According to GGA-PBE, ordered Hf0.5Zr0.5MoO4 [P2/m, monoclinic] has a mean distance between the molybdenum site and the 5 closest atoms of 2.157 Å.

At the r²SCAN level, LiAg3Rh2O6 [C2/m] shows an electronic DOS in a window of about ±0.4 eV centered on the Fermi energy of 0.388 states/eV per atom, a spin polarisation of the electronic states near the Fermi level of -66.03 % and a maximum site-projected spin moment of 0.563 Bohr magnetons.

According to EAM (force field), WNi [R-3m, rhombohedral] has a V/N of 14.4 Å³/atom.

According to GGA-PBE, IrCo2 [Immm, orthorhombic] has an electronic DOS in a window of about ±0.4 eV centered on the Fermi energy of 1.442 states/eV per atom and a maximum site-projected spin moment of 1.238 Bohr magnetons.

At the PBE+D3(BJ) level, Hf2Pt3Se10 [P-3m1] (on the lattice of Ti2Pt3Se10) shows an electronic DOS in a window of about ±0.4 eV centered on the Fermi energy of 0.194 states/eV per atom.

According to DFT-LDA, PbHgTe2 [R3m, rhombohedral] has an effective mass of electrons of 0.26 m₀.

According to r²SCAN, ordered HgS0.5Se0.5 [P3m1, trigonal] has a V/N of 28.1 Å³/atom.

According to HSE06@PBE, ordered Mg0.25Zn0.75O [P3m1, trigonal] ((0001) in-plane biaxial strain of -3.6%, no out-of-plane cell relaxation) has a calculated VBM–CBM gap of 3.14 eV. When Mg0.25Zn0.75O (alloy, P63mc) is measured, the band gap is 3.83 eV (film, optical absorption).